First-principles data

Compound  Symmetry  Case  Functional  Remark  Result  measured
YCuCoP2  I-4m2, no. 119  uniaxial strain ∥ [001]: -3%  PBE  -  DOS near E_F (about ±0.2 eV) 0.352 states/eV per atom; energy difference ΔE with respect to the unstrained lattice 6.558 meV per atom; uniaxial stress σ (positive in tension) -4.844 GPa  -
Sr2TiRuO6  I4/m, no. 87  +1.2% (001) biaxial strain  PBE  -  lattice strain Δd/d_0 of the (001) planes -0.814 %  -
KMnP  P4/nmm, no. 129  -3% (001) biaxial strain  LDA  not the ground state  net magnetization 0.5 μ_B/atom  -
HfZrGeTiO8  I-4, no. 82  -  SevenNet-0 (machine-learned potential)  -  VRH shear modulus G 56.66 GPa; isotropic Young's modulus in the Voigt–Reuss–Hill (VRH) scheme 155.5 GPa; single-crystal elastic constant C11 345.1 GPa; single-crystal elastic constant C12 167.7 GPa; single-crystal elastic constant C13 127.8 GPa; single-crystal elastic constant C33 298.8 GPa  -
InAlTe3  R-3, no. 148  -  PET-OMAD-S (machine-learned potential)  -  VRH shear modulus G 12.26 GPa; isotropic Young's modulus in the Voigt–Reuss–Hill (VRH) scheme 34.06 GPa; single-crystal elastic constant C11 77.78 GPa; single-crystal elastic constant C12 45.03 GPa; single-crystal elastic constant C13 35.75 GPa; single-crystal elastic constant C33 73.06 GPa  -
β-BaCu2S2  -  -  PET-OMat-S (machine-learned potential)  -  bulk modulus B 69 GPa  -
Hf3Ti3Al6C10  P3m1, no. 156  at 10 GPa  vdW-DF2  -  DOS near E_F (about ±0.4 eV) 0.115 states/eV per atom  -
Ag2PbSiS4  C2/m, no. 12  -  PBE  -  ⟨d⟩ from the Si site to its 6 NNs 2.407 Å  -
Ca2SSe  P-6m2, no. 187  -  PBE  -  ε_s 8  -
GaInNSb  P4/mmm, no. 123  -  PET-OMat-S (machine-learned potential)  without LO-TO splitting  maximum zone-center phonon frequency (no LO-TO splitting) 267 cm⁻¹  -
AlB2N3  R-3c, no. 167  -  rev-vdW-DF2  -  ΔE_f -1.1 eV atom⁻¹  -
MgNiF4  Cmmm  -  HSE06  -  theoretical electronic band gap 6.2 eV  -
Ge15Si  Pm  -  PBE0  -  theoretical electronic band gap 1.3 eV  -
Sn3P4  P6_3/m, no. 176  -  PET-OMat-S (machine-learned potential)  -  VRH shear modulus G 13.84 GPa; isotropic Young's modulus in the Voigt–Reuss–Hill (VRH) scheme 36.77 GPa; single-crystal elastic constant C11 53.88 GPa; single-crystal elastic constant C12 33.13 GPa; single-crystal elastic constant C13 21.56 GPa; single-crystal elastic constant C33 61.41 GPa  -
hexagonal diamond Si  -  -0.5% (10-10) biaxial strain  GW (G0W0 from LDA)  -  theoretical electronic band gap 0.9 eV  unstrained Si (4-layer polytype, P63/mmc): band gap = 1.2 eV (optical transmission)
Cu2CdZnO4  P4/mmm, no. 123  -  PBE  -  average volume per atom 11 Å³/atom  -
SnSi5C6  P31m, no. 157  -  GFN1-xTB (tight binding)  -  average volume per atom 12 Å³/atom  -
WC-type NbN  P-6m2  -  PBE  -  average volume per atom 11 Å³/atom  volume = 10.44 Å³/atom (diffraction)
Zn3InScO6  R3m  +2% uniaxial strain along [11-20]  r²SCAN  -  average lateral strain -0.766 %  -
orthorhombic GeTe  -  -  rev-vdW-DF2  -  ρ_calc 6.159 g/cc; unit-cell parameter a 11.99 Å; lattice constant b 4.225 Å; unit-cell parameter c 4.261 Å  GeTe (R3m): density = 6.14 g/cm³
CsNaCd8Bi6  Pmmm, no. 47  +1.5% (001) biaxial strain  PBE  doubtful  energy difference ΔE with respect to the unstrained lattice 0.706 meV per atom  -
PbHfSi2O8  Imm2, no. 44  -  TASK  -  effective mass of electrons 0.35 m₀  -
InAlSb2  P-4m2, no. 115  +2% (110) biaxial strain  revPBE  -  harmonic mean of the directional hole effective masses 0.064 m₀  -
Sc2InAlN4  R-3m, no. 166  uniaxial strain ∥ [0001]: -2%  PBEsol  -  frequency of the lowest Γ-point optical mode (negative values denote imaginary frequencies) 126.0 cm⁻¹; mean clamped-ion dielectric constant 8.482; directionally averaged long-wavelength refractive index 2.912; n_e − n_o -0.073  -
Zn5S2Se2Te  I4mm, no. 107  -  PBEsol  -  ρ_calc 5.753 g/cc; ⟨d_NN⟩ 2.421 Å; unit-cell parameter a 3.566 Å; unit-cell parameter c 30.72 Å; average first-shell bond length around the Zn site 2.701 Å  -
SbAlNP  P3m1, no. 156  -  LDA  without LO-TO splitting  maximum zone-center phonon frequency (no LO-TO splitting) 610 cm⁻¹  -
half-Heusler NiMnSb  -  uniaxial strain ∥ [001]: -1.2%  PBE  -  average volume per atom 17 Å³/atom  unstrained NiMnSb (F-43m): volume = 17.29 Å³/atom (diffraction)
ilmenite-type NaBiO3  -  at 6 GPa  PBE  doubtful  theoretical electronic band gap 1.3 eV  NaBiO3 (R-3) at ambient pressure: band gap = 2.6 eV
HfZrTi2Ir4Si4  Pm, no. 6  -  PBE  -  theoretical electronic band gap 0.0 eV  -
BaCaZr2O6  I-42m, no. 121  lattice parameters set to BaSrZr2O6 values  HSE06@PBE  -  theoretical electronic band gap 5.4 eV  -
WSe2  -  free-standing 2D crystal, in-plane strain: -0.5%, biaxial  PBEsol  -  effective mass of electrons 0.56 m₀  -
SnTe  -  free-standing 2D crystal, uniaxial ΔL/L_0 = -1.5% along the in-plane direction orthogonal to a shortest lattice vector  PBEsol  -  energy difference ΔE with respect to the unstrained lattice 1.214 meV per atom; σ_2D (uniaxial, tensile positive) -0.518 N/m  -